We ran PBEsol on a freestanding sheet of PbI2 and found that its conduction band minimum below the vacuum level is 3.87 eV.
We ran PBE on a freestanding sheet of FeSe (+0.8% in-plane biaxial strain) (remark: doubtful) and found that its computed band gap is 0.00 eV.
When rhombohedral KNbO3 (R3m) is calculated with HSE06@PBE, the computed E_g (direct) is 5.177 eV.
When cubic BaTiO3 (Pm-3m) (keeping the SrTiO3 lattice) is calculated with GW (G₀W₀@LDA), the computed E_g (direct) is 3.344 eV. In experiments on unstrained BaTiO3 (Pm-3m), the band gap is 3.41 eV (thermal gap from high-temperature equilibrium conductivity (above 600 C), conductivity minimum vs PO2).
We ran PBE on In2AlN3 (P-3m1) (at 8 GPa) and found that its computed band gap is 1.24 eV.
When tetragonal NaAgSe (P4/nmm) is calculated with PET-OMat-S (machine-learned potential), the bulk elastic modulus is 35 GPa.
When MgAl2 (Fd-3m) is calculated with PBEsol, the volume per atom is 18.5 Å3/atom.
We ran HSEsol on grattarolaite (Fe3PO7) (R3m) (remark: not the ground state) and found that its computed band gap is 3.23 eV.
When cubic TiC is calculated with PBE, the mass per unit volume is 4.879 g/cm^3, the avg. NN distance r_NN is 2.168 angstrom, the a-axis length is 4.336 angstrom and the average distance from the Ti site to its 6 nearest neighbors is 2.168 angstrom. As measured, it has a density of 4.94 g/cm³ (fcc) and a = 4.329 Å (face-centred cubic).
We ran PBEsol on trigonal PbHgSe2 (P3m1) and found that its formation enthalpy is -0.22 eV per atom.
We ran PBEsol on ZnPtF6 (R-3) and found that its a-axis length is 4.989 angstrom, its cell parameter along the c axis is 13.73 angstrom, its mass per unit volume is 6.304 g/cm^3 and its avg. NN distance r_NN is 1.952 angstrom. Measurements on it find a = 4.98, c = 13.82 Å (diffraction) and a density of 6.31 g/cm³ (LiSbF6 type, powder).
When orthorhombic TiNbAl4 (Amm2) is calculated with revTPSS, the electronic density of states near the Fermi level (within about 0.2 eV) is 0.412 states/eV per atom.
When trigonal Mg2ZnO3 (P-3m1) ((0001)-plane biaxial strain: +2%, cell clamped out of plane) is calculated with PBEsol (remark: doubtful), the reciprocal of the direction-averaged inverse hole effective mass is 2.018 mₑ.
We ran SevenNet-0 (machine-learned potential) on InAu2Sb (P-6m2) and found that its volume per atom is 23.8 Å3/atom.
We ran PBEsol on monoclinic Hg2ZnTe3 (C2) (remark: without LO-TO splitting) and found that its highest-frequency Γ mode without LO–TO splitting is 197 cm-1.
When Ge4SSeTe2 (Pm) (Pm order with 33% unlike pairs) is calculated with r2SCANh, the computed band gap is 0.99 eV.
We ran RPBE on tetragonal Sr2RuSnO6 (I4/m) and found that its magnetic moment is 0.20 μB/atom.
We ran PET-OMat-S+D3(BJ) (machine-learned potential) on Rb2SnO2 (P212121) (-1.5% biaxial strain in the (001) plane, other dimensions held) (remark: without LO-TO splitting) and found that its highest-frequency Γ mode without LO–TO splitting is 580 cm-1.
When rock-salt HfC (under +1.12% shear between [001] and [110]) is calculated with PET-MAD-S 1.6 (machine-learned potential), the lowest q = 0 optical phonon frequency ν_opt (minus sign if imaginary) is 409.4 cm-1.
When trigonal HfZrSnS6 (P3m1) is calculated with PET-OMat-S+D3(BJ) (machine-learned potential), the volume per atom is 22.0 Å3/atom.
We ran PBE on cubic NiPt (Pm-3m) (keeping the NiHg lattice) (remark: doubtful) and found that its average band velocity magnitude at E_F is 2.448 10⁵ m/s.
We ran LDA on trigonal MnNbI6 (P-31m) and found that its magnetic moment is 0.50 μB/atom.
We ran HSE06 on cubic PbTe (Fm-3m) and found that its computed band gap is 0.97 eV. Experiment gives PbTe (Fm-3m) a band gap of 0.31 eV (cubic, 298 K).
When tetragonal ordered Zr0.6Ti0.4O2 (I4/mmm) is calculated with PBE (remark: doubtful), the average electron effective mass is 2.22 mₑ.